We ran r2SCAN on CoFeHfMn2Si4Zr (P2, no. 3) and found that its theoretical density is 7.127 g/cm³, its mean nearest-neighbour distance is 2.429 Å, its lattice parameter a is 5.244 Å, its length of lattice vector b is 5.242 Å, its unit-cell parameter c is 5.772 Å and its conventional unit-cell parameter β is 117.0 degrees.
When Cu6InLi (P-6m2, no. 187) is calculated with HSE06, the ΔH_f is -0.05 eV/atom.
We ran r2SCAN on Al3MoSc2 (R-3m, no. 166) and found that its V/N is 18.0 Å^3/atom.
We ran PBEsol on InGa3S4 (Pm) (remark: doubtful) and found that its computed energy band gap is 1.70 eV.
We ran r2SCAN on VFe3O6 (R3) (remark: not the ground state; doubtful) and found that its computed energy band gap is 0.00 eV.
When LiAlSe2O8 (C2/m) is calculated with SevenNet-0+D3(BJ) (machine-learned potential), the ΔH_f is -1.41 eV/atom.
We ran optPBE-vdW on KCdSbCl6 (P312) (-1% biaxial strain in the (0001) plane) and found that its strain energy per atom is 0.846 meV atom⁻¹ and its average in-plane stress (σ_xx + σ_yy)/2 (tensile > 0) is -0.358 GPa.
We ran PBEsol on ordered Sr0.5Ca1.5CdO3 (C2, no. 5) and found that its CBM effective mass is 0.31 m₀.
When rhombohedral Ir3Te8 is calculated with HSE12s, the DOS within ~0.4 eV of E_F is 0.303 states/eV per atom.
We ran HISS+SOC on ordered BeSnP1.5Sb0.5 (C2, no. 5) and found that its computed energy band gap is 1.23 eV.
We ran PBEsol on AuGaLaZn2 (I4mm, no. 107) and found that its DOS within ~0.2 eV of E_F is 0.507 states/eV per atom, its G_Hill is 32.35 GPa, its polycrystalline Young's modulus (Hill) is 86.76 GPa, its C11 is 143.6 GPa, its C12 is 47.58 GPa and its C13 is 79.47 GPa.
When Ba4In3Sb4Tl (Cm, no. 8) is calculated with PBEsol, the theoretical density is 6.005 g/cm³, the mean nearest-neighbour distance is 3.139 Å, the lattice parameter a is 24.07 Å, the length of lattice vector b is 4.733 Å, the unit-cell parameter c is 8.184 Å and the conventional unit-cell parameter β is 109.9 degrees.
We ran MACE-MPA-0 (machine-learned potential) on BaGaNiPd (R3m, no. 160) and found that its lowest zone-center optical phonon frequency (negative if imaginary) is 40.43 1/cm.
When Mg2ZnO3 (P-6m2) (+2% biaxial strain in the (0001) plane) is calculated with r2SCAN, the average lattice thermal conductivity at 300 K is 24.45 W/(m·K), the lattice thermal conductivity perpendicular to the c axis at 300 K is 22.08 W/(m·K), the lattice contribution to the c-axis thermal conductivity at 300 K is 29.18 W/(m·K) and the isotropic average of the lattice thermal conductivity tensor at 300 K in the absence of isotopic disorder is 25.12 W/(m·K).
We ran LDA on ScZr2ZnN (P4/mmm) and found that its lowest zone-center optical phonon frequency (negative if imaginary) is 128.8 1/cm.
When Rb2SeCl4Br2 (I4/mmm) is calculated with PBEsol, the CBM effective mass is 0.45 m₀.
When Lu3OY (Pm-3m, no. 221) (at 0.5 GPa) is calculated with HSE12s, the lowest zone-center optical phonon frequency (negative if imaginary) is 77.95 1/cm.
We ran HSE06 on MgSi2O5 (Cmcm) (on the lattice of MgTi2O5) and found that its computed energy band gap is 4.47 eV.
We ran r2SCAN on herzenbergite (tin(II) sulfide) (at 4.5 GPa) and found that its bulk modulus is 55 GPa. Measurements on SnS (Pnma) at ambient pressure find a bulk modulus of 38.68 GPa (polycrystal, 97% dense, ultrasonic speeds).
When AlCoGe (P4/nmm, no. 129) is calculated with OFR2, the DOS within ~0.2 eV of E_F is 0.363 states/eV per atom, the spin polarization around the Fermi energy is 36.21 % and the largest atomic spin magnetic moment is 0.528 Bohr magnetons.
We ran r2SCAN on Fe2GdMn2Si4Y (C222, no. 21) (remark: doubtful) and found that its net magnetic moment μ is 1.19 Bohr magnetons per atom.
When ordered Mg0.4Cd0.4Hg0.2Te (Imm2, no. 44) is calculated with LDA (remark: doubtful: it includes the strain energy of another functional's geometry), the ΔH_f is -0.47 eV/atom.
We ran evGW@r2SCAN on GaNa2S4Sc (I-4, no. 82) and found that its computed energy band gap is 5.77 eV.
When ordered Mg0.25Cd0.25Zn0.5S (Amm2, no. 38) is calculated with PBEsol, the computed E_g^dir is 1.822 eV.
We ran rVV10 on 1T-vanadium diselenide (P-3m1, no. 164) (+0.8% (0001) biaxial strain) and found that its V/N is 21.0 Å^3/atom.
We ran r2SCAN+D4 on Ba2Cd2Cu2S5 (C2/m, no. 12) and found that its ΔH_f is -1.30 eV/atom.
When α-copper gallium oxide (+0.5% (10-10) biaxial strain) is calculated with GW (G0W0 from PBEsol), the computed energy band gap is 2.07 eV. As measured, unstrained CuGaO2 (R-3m) has a band gap of 2.55 eV (powder, optical absorption).
We ran r2SCAN on C6MgN6O6Sr2 (R-3, no. 148) (remark: without LO-TO splitting) and found that its highest Γ-point phonon frequency is 1577 1/cm.
We ran r2SCAN on C2TiW (R-3m, no. 166) and found that its V/N is 10.2 Å^3/atom.
We ran rVV10 on AsP5 (Cm, no. 8) (remark: doubtful: the gap is so narrow that the bands may be inverted) and found that its CBM effective mass is 0.38 m₀.
We ran PBEsol on ordered Cs1.5Rb0.5S (P-4m2, no. 115) (at 0.5 GPa) and found that its computed E_g^dir is 2.055 eV.
We ran SevenNet-0 (machine-learned potential) on Br6In2RbY (R3, no. 146) and found that its V/N is 41.5 Å^3/atom.